Calculated properties

We ran PBEsol+D3 on Ga₃P₂As (space group P3m1) and found that its bulk modulus B0 is 84 GPa.

When Fe (body-centered cubic, Im-3m) is measured, the bulk modulus is 166.4 GPa (ultrasonic). When hcp Fe is calculated with r2SCAN meta-GGA, the bulk modulus B0 is 324 GPa.

We ran PET-OMat-S (machine-learned potential) on Heusler TaRu2Al (space group Fm-3m) and found that its bulk modulus B0 is 233 GPa.

We ran MACE-MPA-0 (machine-learned potential) on CsH₂AsO₄ (space group P2₁) and found that its bulk modulus B0 is 16 GPa.

We ran PBE+D3(BJ) on Ga2TeSe (space group P-3m1) and found that its bulk modulus B0 is 29 GPa.

We ran PET-OMat-S+D3(BJ) (machine-learned potential) on Cs₄CdAsP (space group R3m) and found that its bulk modulus B0 is 13 GPa.

In the lab, Si (diamond, Fd-3m) shows a bulk modulus of 99 GPa. When hexagonal diamond Si (space group P63/mmc) is calculated with PET-OMat-S (machine-learned potential), the bulk modulus B0 is 92 GPa.

When CsSnBrI₂ perovskite (space group P4/mmm) is calculated with PET-MAD-S 1.6 (machine-learned potential), the bulk modulus B0 is 17 GPa.